{"formula": "cubic Cr1 W7", "sg": "Im-3m, cubic", "xc": "OFR2", "formation energy [eV/atom]": 0.05}
{"formula": "BeB2C2", "sg": "Pmmn", "xc": "r²SCAN+rVV10", "formation energy [eV/atom]": -0.15}
{"formula": "zinc-blende GaP", "sg": "F-43m", "lab value": "formation enthalpy = -103.2 kJ/mol (298 K, tin solution calorimetry)", "xc": "r²SCAN+rVV10", "formation energy [eV/atom]": -0.52}
{"formula": "cubic NiAs₂", "xc": "r2SCAN meta-GGA", "formation energy [eV/atom]": -0.26}
{"formula": "cubic Al3 O12 V2 Y3", "sg": "Ia-3d, cubic", "xc": "r²SCAN+U", "formation energy [eV/atom]": -3.44}
{"formula": "tetragonal Cu3 Mn1 Pt4", "sg": "I4/mmm, tetragonal", "xc": "r2SCAN meta-GGA", "formation energy [eV/atom]": -0.33}
{"formula": "Tc2FeAl3", "sg": "Pmmm", "xc": "r2SCAN meta-GGA", "formation energy [eV/atom]": -0.28}
{"formula": "RbVF3", "sg": "Pm-3m", "xc": "r²SCAN+U", "formation energy [eV/atom]": -3.07}
{"formula": "BaLaZnRuO6", "sg": "P1", "xc": "r2SCAN meta-GGA", "formation energy [eV/atom]": -2.36}
{"formula": "AuCu3-type UIn₃", "lab value": "formation enthalpy = -63.7 kJ/mol, or -0.165 eV/atom (AuCu3 type, 298 K, dynamic differential calorimetry)", "xc": "r2SCAN meta-GGA", "formation energy [eV/atom]": -0.31}
{"formula": "osarsite (OsAsS)", "xc": "r2SCAN meta-GGA", "formation energy [eV/atom]": -0.44}
{"formula": "triclinic Ba4 O26 Ti11", "sg": "P1, triclinic", "xc": "r²SCAN+U", "formation energy [eV/atom]": -3.35}
{"formula": "triclinic Hf3 Ni7", "sg": "P-1, triclinic", "xc": "r2SCAN meta-GGA", "formation energy [eV/atom]": -0.46}
{"formula": "cubic Mo1 Ru1 V2", "sg": "Fm-3m, cubic", "xc": "r2SCAN meta-GGA", "formation energy [eV/atom]": -0.31}
{"formula": "trigonal Hf5 K4 O12", "sg": "P-3m1, trigonal", "xc": "r2SCAN meta-GGA", "formation energy [eV/atom]": -3.24}
{"formula": "triclinic Co9 Fe1 O20", "sg": "P-1, triclinic", "xc": "r²SCAN+U+rVV10", "formation energy [eV/atom]": -0.83}
{"formula": "orthorhombic Mn2 Na4 O5", "sg": "Fddd, orthorhombic", "xc": "r2SCAN meta-GGA", "formation energy [eV/atom]": -1.91}
{"formula": "orthorhombic Co2 Ga1 Y6", "sg": "Immm, orthorhombic", "xc": "r2SCAN meta-GGA", "formation energy [eV/atom]": -0.22}
{"formula": "monoclinic Na₂B₁₂H₁₂", "xc": "r2SCAN meta-GGA", "formation energy [eV/atom]": -0.36}
{"formula": "Tc2MnSi", "sg": "Fm-3m", "xc": "r2SCAN meta-GGA", "formation energy [eV/atom]": -0.42}
{"formula": "Sr2GaPS5", "sg": "Pnma", "case": "no spin", "xc": "r²SCAN+rVV10", "formation energy [eV/atom]": -1.41}
{"formula": "tetragonal H5 Li4 Ru1", "sg": "I4/m, tetragonal", "xc": "DFT (PBEsol)", "formation energy [eV/atom]": -0.43}
{"formula": "RbCu2S3", "sg": "C2/m", "xc": "r2SCAN meta-GGA", "formation energy [eV/atom]": -0.43}
{"formula": "CsCl-type RuSi", "sg": "Pm-3m", "lab value": "RuSi (phase not stated): formation enthalpy = -67 kJ/mol (298 K)", "xc": "r2SCAN meta-GGA", "formation energy [eV/atom]": -0.65}
{"formula": "monoclinic Ge1 Li2 N2", "sg": "P2₁/c, monoclinic", "xc": "r2SCAN meta-GGA", "formation energy [eV/atom]": -0.54}
{"formula": "hexagonal Ru3 V1", "sg": "P6₃/mmc, hexagonal", "xc": "r2SCAN meta-GGA", "formation energy [eV/atom]": -0.12}
{"formula": "monoclinic Al2 Ca4 O11 Si2", "sg": "C2, monoclinic", "xc": "r2SCAN meta-GGA", "formation energy [eV/atom]": -3.29}
{"formula": "hexagonal Al3 Au1 Ta2", "sg": "P6₃/mmc, hexagonal", "xc": "r2SCAN meta-GGA", "formation energy [eV/atom]": -0.43}
{"formula": "Ti4ZnN2", "sg": "Cmcm", "xc": "r2SCAN meta-GGA", "formation energy [eV/atom]": -1.28}
{"formula": "hexagonal Co3 Mn1 O8", "sg": "P6₃mc, hexagonal", "xc": "r²SCAN+U", "formation energy [eV/atom]": -1.07}
{"formula": "orthorhombic Mo5 Rh1 V6", "sg": "Immm, orthorhombic", "xc": "r2SCAN meta-GGA", "formation energy [eV/atom]": -0.22}
{"formula": "orthorhombic C1 Co2 Si1 Y2", "sg": "Immm, orthorhombic", "xc": "r2SCAN meta-GGA", "formation energy [eV/atom]": -0.54}